Simulation summary

When Hf3Ge2 (P4/mbm) is calculated with optB86b-vdW, the heat of formation is -0.72 eV atom⁻¹.
In experiments on Tl3AsSe3 (R3m), the band gap is 1.3 eV. We ran evGW0 on rhombohedral Tl3AsSe3 (R3m) (at the r2SCAN+rVV10 geometry) and found that its calculated energy band gap is 1.41 eV.
When rhombohedral AgTaO3 (R3c) is calculated with HSE06+D3, the calculated smallest direct gap is 3.54 eV.
When Ti3GeC2 MAX phase is calculated with r2SCAN-L, the magnetic moment is 0.00 μB per atom.
We ran CAM-B3LYP on SmBiW2O9 (Pnma) (on the r2SCAN structure) (remark: 4f levels left out) and found that its calculated energy band gap is 7.34 eV.
Experiment gives UB4 (P4/mbm) a = 7.08, c = 3.98 Å (D1e). We ran B3LYP on tetragonal UB4 (P4/mbm) and found that its cell parameter a is 7.162 Å and its unit cell dimension c is 4.054 Å.
Measurements on RuAs2 (Pnnm) find a = 5.41, b = 6.17 Å (on the paper's own axes). When marcasite-type RuAs2 is calculated with DFT (PBE), the cell parameter a is 5.482 Å, the unit-cell edge length b is 6.239 Å and the unit cell dimension c is 3.010 Å.
In the lab, ReSi (P213) shows a volume of 13.61 Å³/atom (diffraction). We ran DFT (r2SCAN) on B20 ReSi and found that its cell volume per atom is 13.5 Å³ per atom.
When geikielite (MgTiO3) is calculated with revTPSS, the G (polycrystalline average) is 90.0 GPa, the polycrystalline Young's modulus E is 230 GPa, the isotropic Poisson ratio ν is 0.277, the stiffness matrix element C11 is 328 GPa, the stiffness matrix element C12 is 140 GPa and the stiffness matrix element C13 is 89.9 GPa.
In the lab, KMnF3 (Pm-3m) shows a volume of 14.65 Å³/atom (293 K, diffraction). When cubic perovskite KMnF3 (Pm-3m) is calculated with revPBE, the cell volume per atom is 16.1 Å³ per atom.
We ran OFR2 on Heusler Ni2VGa and found that its magnetic moment is 0.00 μB per atom.
In experiments on NaFeO2 (Pna21), the formation enthalpy is -698.3 kJ/mol, or -1.809 eV/atom (orthorhombic, 298 K). We ran HSEsol on orthorhombic NaFeO2 (Pna2_1) and found that its heat of formation is -1.81 eV atom⁻¹.